Calculated properties

| Crystal | Symmetry | Functional | Remark | top zone-centre optical mode [1/cm] | observed |
|---|---|---|---|---|---|
| fluorite-type MgF2 | Fm-3m | PBEsol | without LO-TO splitting | 397 | MgF2 (P42/mnm): highest zone-centre phonon = 515 cm⁻¹ (polarized Raman scattering at room temperature) |